A neutral vacancy on the Zn sublattice ($\mathrm{V_{Zn}}$) in ZnP$_2$O$_4$H$_4$ [Pmma] (calculated in a cell of 44 atoms) was studied in optB88-vdW, where its total spin moment m$_s$ of the cell equals 1.996 μ_B and its maximum spin magnetic moment on a single atom equals 0.342 μ_B.
Within DFT-PBEsol, a (010) slab of HfZr$_2$N [Immm] (8.8 Å thick layer) is found to have a workfunction of 3.51 eV.
Within DFT-HSE06, a substitutional Ge impurity at the Si site ($\mathrm{Ge_{Si}}$) in scheelite-type zirconium orthosilicate (sublattice concentration 1/8) is found to have a calculated largest energy gap near the Fermi level of 5.998 eV and a calculated HOMO-LUMO gap of 5.998 eV. Measurements on undoped ZrSiO4 (I41/amd) find a band gap of 7.1 eV (estimate from synchrotron-excited luminescence spectra).
A film with its surfaces parallel to the (001) planes of Pd$_4$Au$_3$ (~10 Å thick ({110} of the parent cubic lattice), outermost Pd replaced by Pt) was studied in DFT-PBEsol, where its nearest-neighbor distance averaged over all atoms equals 2.721 Å, its height difference Δz between the highest and lowest atoms equals 8.216 Å and its substituent–host NN distance in the slab equals 2.705 Å.
A (0001) slab of Co$_2$Si$_3$ [P$\bar{3}$m1] (4.6 Å thick layer) was studied in PBEsol+DMFT, where its calculated band-gap energy equals 0.00 eV.
Ca$_3$Y$_3$P$_3$Te$_2$S [Cm] was studied in DFT-r2SCAN, where its volume equals 26.1 Å³/atom.
A (100) slab of Ag$_3$PTe$_4$ [Pmn2$_1$] (17.3 Å thick layer) was studied in DFT-HSE06, where its calculated band-gap energy equals 1.31 eV.
A (100) slab of Zn$_4$O$_3$S [I$\bar{4}$2m] (7.2 Å thick layer) was studied in DFT-HSE06, where its calculated band-gap energy equals 1.16 eV.
Within DFT-PBEsol, ordered In$_{0.4}$Al$_{0.6}$P [C2] is found to have a polycrystalline longitudinal sound velocity of 6.160 km/s, a polycrystalline shear wave velocity of 3.389 km/s and a Debye temperature from elastic constants of 400.0 K.
Ba$_2$PdPH [P2$_1$/m] was studied in AM05, where its ΔH$_f$ equals -0.88 eV/atom.
A neutral interstitial F atom ($\mathrm{F_{i}}$) in SnGe$_2$ [Pmm2] (supercell size: 24 atoms, chemical potential limit: Sn-rich) was studied in DFT (LDA), where its defect formation energy equals -2.37 eV.
Within DFT-r2SCAN, a (101) slab of RhNi$_2$Zn$_3$ [P4/mmm] (8.3 Å thick layer) is found to have a nearest-neighbor distance averaged over all atoms of 2.442 Å, a vertical distance between the film's topmost and bottommost nuclei of 7.130 Å and a shortest interatomic contact of 2.348 Å.
A (110) slab of Y$_2$PtIn [P4/mmm] (10.0 Å thick layer) was studied in r2SCAN+SOC, where its near-Fermi-level density of states (DOS, window half-width ≈ 0.2 eV) equals 0.569 states/eV per atom.
UWN$_4$ [P4/mmm] was studied in PET-OMat-S (machine-learned potential), where its formation energy referenced to the Fm$\bar{3}$m phases of UN$_2$ and WN$_2$ equals 52.27 meV per atom.
Within DFT-HSE06, ScAgHfS4 [Imma] is found to have a density of 4.971 g cm⁻³, a nearest-neighbor distance averaged over all atoms of 2.525 Å, a unit-cell edge length a of 7.525 Å, a lattice parameter b of 7.607 Å, a lattice constant c of 10.73 Å and a Hf–neighbour distance averaged over the 6 closest atoms of 2.546 Å.
Within DFT-r2SCAN, a substitutional Se impurity at the S site ($\mathrm{Se_{S}}$) (site 1 of 4) in CsCr$_5$S$_8$ [C2/m] (sublattice concentration 1/16) (remark: not the ground state) is found to have a total spin moment m$_s$ of the cell of 30 μ_B and a maximum spin magnetic moment on a single atom of 2.939 μ_B.